According to MACE-MPA-0 (machine-learned potential), carbon substituting for nitrogen (site 6 of 8) in ordered ZnSi0.75Ge0.25N2 in P1, No. 1 (1 of 16 replaced) has a substitution energy E_sub of 2.55 eV.
At the WC level, a neutral hafnium monovacancy in a sheet of HfZrO3Te (relative to the pure elements, supercell of 24 atoms) (remark: doubtful: it includes the strain energy of another functional's geometry) shows a formation energy of 9.02 eV.
At the HSE06@PBE level, the (100) surface of stishovite (SiO2) in P42/mnm (8.4 Å film) shows an ionisation energy of 10.05 eV. Experimentally, SiO2 (amorphous) has an ionisation energy of 9.4 eV.
According to SevenNet-0+D3(BJ) (machine-learned potential), a (110)-oriented zinc-blende ZnO surface (8.1 Å thick) has a surface energy γ of 1.18 J/m².
According to r2SCAN, a neutral tellurium monovacancy in silver indium ditelluride in I-42d, No. 122 (relative to the pure elements, supercell of 32 atoms) has a formation energy of 1.98 eV.
At the HSE06@PBE level, a (010)-oriented GeSi2 surface in Imma, No. 74 (11.7-Å-thick slab passivated with hydrogen) shows an ionisation energy of 4.77 eV.
According to MACE-MPA-0 (machine-learned potential), the (10-10) surface of hcp Zn in P63/mmc (13.6 Å film) has a surface energy γ of 0.63 J/m². As measured, Zn (P63/mmc) has a mean surface energy of 0.83 J/m² (solid-vapor, at the melting point).
According to optB88-vdW, a (001)-oriented ditantalum carbide surface in Fd-3m, No. 227 (6.6 Å thick) has a work function φ of 4.38 eV.
According to PBE, a (0001)-oriented tin(IV) oxide surface in P3121, No. 152 (6.4 Å thick) has a surface energy γ of 0.76 J/m².
According to SevenNet-0 (machine-learned potential), ordered ZnS0.5Se0.5 in R3m, No. 160 has an atomic volume of 21.9 Å3/atom.
According to r2SCAN, a neutral titanium monovacancy in TiMoN in P3m1, No. 156 (calculated in a cell of 27 atoms) has a mean outward NN displacement Δr around the defect of 0.023 angstrom and a maximum atomic displacement in the host lattice of 0.059 angstrom.
At the PBE level, arsenic substituting for germanium (site 3 of 3) in ordered Ge0.375Si0.625 in Pm, No. 6 (16.7% As doping) shows a lattice parameter a of 6.856 angstrom, a unit-cell parameter b of 3.931 angstrom, a unit cell dimension c of 6.810 angstrom, a mean distance between the dopant and its 4 nearest neighbours of 2.484 angstrom and a ΔV/V (per-atom volumes) of -0.035 %.
At the PBE0@PBE level, orthorhombic lead difluoride shows a calculated bandgap energy of 6.26 eV. In experiments on PbF2 (phase not stated), the band gap is 5.8 eV (300 K).
At the revPBE level, a (111)-oriented CaF2-type platinum dialuminide surface (3.4 Å thick) (remark: doubtful) shows a DOS near E_F (about ±0.2 eV) of 0.559 states/eV per atom.
At the PBEsol level, Cu2NiSn in Pmn21 shows a formation energy from the elements of -0.10 eV/atom. As measured, Cu2NiSn (alloy, Fm-3m) has a formation enthalpy of -56.39 kJ/mol (298 K, tin solution drop calorimetry).
At the SevenNet-l3i5 (machine-learned potential) level, monoclinic zirconium oxide in P21/c, No. 14 shows a formation energy from the elements of -3.35 eV/atom. In experiments on it, the formation enthalpy is -258.5 kcal/mol (monoclinic, 298 K).